First-principles data

compound & space group & case & expt. & method & remark & result \\
\hline
O10 Sr4 Zr3 & I4/mmm, tetragonal & +1% [100] uniaxial strain & - & rigid-ion Morse (force field) & - & energy difference ΔE with respect to the unstrained lattice 1.492 meV per atom; uniaxial stress σ (positive in tension) 3.134 GPa \\
SnHfMoS6 & P3m1 & - & - & TPSS & - & DOS near E$_{F}$ (about ±0.2 eV) 0.201 states/eV per atom \\
As3 Ga4 In1 Sb2 & Imm2, orthorhombic & - & - & PET-OMat-S (machine-learned potential) & - & ΔE$_{f}$ -0.21 eV atom⁻¹ \\
Cd3Zn4SSe6 & Cm & - & - & HSE06 & - & mean atomic volume 25.0 Å³/atom \\
Al1 Mo8 Ni1 Ti2 & P$\bar{1}$, triclinic & - & - & r2SCAN & - & first-shell Al bond distance (max.) 3.186 angstrom \\
Cs1 H5 O8 P2 & P$\bar{1}$, triclinic & under biaxial strain of +3% in the (100) plane & - & r2SCAN & - & lattice constant a 6.772 angstrom; unit-cell parameter b 8.020 angstrom; cell length c 8.387 angstrom; calculated density 2.710 g/cm3; mean nearest-neighbour distance 1.328 angstrom; shortest H–neighbor distance in the first coordination shell 0.971 angstrom \\
Au2 Cd2 Sc1 Y1 & P4/mmm, tetragonal & under biaxial strain of -3% in the (110) plane & - & PBEsol & - & DOS near E$_{F}$ (about ±0.2 eV) 0.451 states/eV per atom; energy difference ΔE with respect to the unstrained lattice 25.25 meV per atom; mean in-plane stress σ$_{∥}$ (positive = tensile) -7.030 GPa \\
Ba2 Fe3 O9 Sr1 & P$\bar{3}$m1, trigonal & applied [11$\bar{2}$0]–[1$\bar{1}$00] shear of +1.5% & - & HISS & - & magnetization M 0.80 μB/atom \\
hexagonal BN & - & under biaxial strain of -4.5% in the (0001) plane & unstrained BN (P63/mmc): volume 9.04 Å³/atom (diffraction) & GFN1-xTB (tight binding) & - & mean atomic volume 8.5 Å³/atom \\
Bi1 Na1 S2 & R3m, rhombohedral & R3m chemical order, 40% hetero-pairs & - & HSE06 & - & lattice constant a 4.000 angstrom; cell length c 21.12 angstrom; calculated density 5.040 g/cm3; mean nearest-neighbour distance 2.851 angstrom \\
Ru4 Ti5 W1 & P4/mmm, tetragonal & - & - & r2SCAN & - & ΔE$_{f}$ -0.67 eV atom⁻¹ \\
sigma-phase Ta$_{2}$Al & - & under biaxial strain of +2.4% in the (110) plane & - & r2SCAN & - & DOS near E$_{F}$ (about ±0.4 eV) 0.592 states/eV per atom; energy difference ΔE with respect to the unstrained lattice 20.62 meV per atom; mean in-plane stress σ$_{∥}$ (positive = tensile) 7.753 GPa \\
D03 Fe$_{3}$Al & - & - & - & r2SCAN & doubtful & mean atomic volume 12.1 Å³/atom \\
B1 Cl5 Ge1 H3 N1 Si1 & P2$_{1}$/m, monoclinic & - & - & HSE06+D3 & - & calculated smallest direct gap 6.600 eV \\
Ba1 O12 Sr3 Zr4 & Amm2, orthorhombic & - & - & r2SCAN & - & mean atomic volume 14.2 Å³/atom \\
K2 O1 & R$\bar{3}$m, rhombohedral & - & - & HSE06 & - & calculated band gap E$_{g}$ 1.72 eV \\
Sb4 Y2 Zn1 & P$\bar{4}$m2, tetragonal & - & - & r2SCAN & - & mean atomic volume 26.4 Å³/atom \\
As1 Li3 S1 Se3 & Cm, monoclinic & - & - & PBEsol & - & CBM effective mass 0.89 m0 \\
cubic antiperovskite Ba$_{3}$SnO & - & - & - & LDA & - & incompressibility 45 GPa \\
La1 Mn1 P2 Ru1 & F222, orthorhombic & - & - & r2SCAN & doubtful: it includes the strain energy of another functional's geometry & ΔE$_{f}$ -0.98 eV atom⁻¹ \\
La3 N3 Ni1 & P4/mmm, tetragonal & - & - & HSE06 & - & calculated band gap E$_{g}$ 0.00 eV \\
CuGe2As3 & Cc & at 1.5 GPa & - & PBEsol & - & mean atomic volume 21.5 Å³/atom \\
C$_{2}$H$_{6}$Hg$_{2}$O$_{6}$S$_{2}$ & C2/c, monoclinic & - & - & LDA & - & calculated smallest direct gap 3.036 eV \\
Co1 Fe3 Pt2 & P2/m, monoclinic & under biaxial strain of -2.4% in the (010) plane & - & TM & - & DOS near E$_{F}$ (about ±0.2 eV) 0.497 states/eV per atom; spin polarization near E$_{F}$ -40.37 %; maximum site-projected spin moment 2.861 μ_B \\
S2 Se2 Te2 Zr3 & P$\bar{3}$m1, trigonal & under biaxial strain of -2% in the (0001) plane & - & r2SCAN+D3(BJ) & - & calculated band gap E$_{g}$ 0.00 eV \\
GaAl5P5As & P3m1 & -1.2% biaxial strain in the (0001) plane & - & HSE06 & - & strain along the (0001) plane normal 0.644 % \\
Ga3BPAs2Sb & P1 & - & - & vdW-DF-C09 & - & directional harmonic mean hole mass ⟨1/m$_{h}$*⟩⁻¹ 0.134 m0 \\
Ruddlesden–Popper K3Cd2F7 & I4/mmm & - & - & LDA & - & ΔE$_{f}$ -2.75 eV atom⁻¹ \\
C1 Nb1 & Immm, orthorhombic & - & C1 Nb1 (cubic, Fm-3m): density 7.82 g/cm³ (298 K) & r2SCAN & - & calculated density 7.742 g/cm3; mean nearest-neighbour distance 2.238 angstrom; lattice constant a 3.164 angstrom; unit-cell parameter b 3.166 angstrom; cell length c 4.493 angstrom; average of the 2 shortest interatomic distances from the C site 2.238 angstrom \\
Ag4 Hf1 Zr1 & Immm, orthorhombic & - & - & r2SCAN & - & mean atomic volume 18.4 Å³/atom \\
Al2 La1 O6 Y1 & Imm2, orthorhombic & - & - & MACE-MPA-0 (machine-learned potential) & without LO-TO splitting & highest optical phonon frequency at Γ 725 cm⁻¹ \\
Mn5 Ru1 & Amm2, orthorhombic & - & - & MACE-MPA-0 (machine-learned potential) & - & ΔE$_{f}$ -0.03 eV atom⁻¹ \\